| formula | symmetry | case | functional | remark | result | expt. |
|---|---|---|---|---|---|---|
| La3GaC | No. 221 | - | PBEsol+U | - | calculated band gap 0.0 eV | - |
| rhombohedral Sb | - | - | HSE12s | - | lowest optical phonon at the zone centre (negative if imaginary) 130.1 cm⁻¹ | - |
| B3P2Sb | No. 156 | (0001) in-plane biaxial strain of +0.75% | GGA-PBEsol | - | energy relative to the unstrained cell 1.648 meV/atom; mean in-plane stress, positive in tension 2.597 GPa | - |
| Re2SSe3 | No. 164 | - | HSE | - | calculated band gap 0.0 eV | - |
| ScPtAs | No. 216 | - | GGA-PBEsol | without LO-TO splitting | highest zone-center phonon frequency 245 cm-1 | - |
| Zr2AlIn | No. 47 | - | GGA-PBEsol | - | lowest optical phonon at the zone centre (negative if imaginary) 102.5 cm⁻¹; electron-phonon coupling constant λ 0.483; electrons' mean free path at 300 K 5.481 nm | - |
| CdZnHg2Se3Te | No. 8 | - | PET-OMAD-S (machine-learned potential) | - | volume 28 Å³/atom | - |
| rhombohedral Bi2Se3 | R-3m | -4.5% uniaxial strain along [0001], other dimensions held | rVV10 | - | calculated band gap 0.0 eV | unstrained Bi2Se3 (tetradymite type, R-3m): band gap = 0.28 eV |
| γ-MoC | - | (10-10)-plane biaxial strain: +3%, cell clamped out of plane | v2-sregTM | - | calculated band gap 0.0 eV | unstrained MoC (NaCl type, Fm-3m): band gap = 0 eV (a metal, no gap) |
| CdZn5S3Te3 | No. 156 | - | r²SCAN | - | density 5.103 g/cm³; mean distance to the nearest neighbour 2.455 Å; lattice constant a 4.104 Å; lattice constant c 20.49 Å; mean distance from the Cd site to its 4 nearest neighbours 2.684 Å | - |
| Al8P7As | No. 216 | lattice parameters set to Ga8P7As values | HISS | - | calculated band gap 2.4 eV | - |
| GaAl2N3 | P4/nmm | at 10 GPa | HSE | - | calculated smallest direct gap 4.200 eV | GaAl2N3 (alloy, P63mc): band gap = 4.87 eV (film, optical transmittance and reflectance) |
| HfV2C3 | No. 164 | - | r²SCAN | - | calculated band gap 0.0 eV | - |
| Mo3SnS7Te | No. 156 | - | DFT-LDA | - | density of states within about 0.4 eV of the Fermi level 0.108 states/eV per atom | - |
| AgLaTe2 | No. 166 | - | r2SCAN+D4 | - | mean electronic relative permittivity 9.599; long-wavelength refractive index (mean over directions) 3.098 | - |
| Rb2PdH6 | Fm-3m | - | r2SCAN+D3(BJ)-ATM | - | static dielectric constant 5 | - |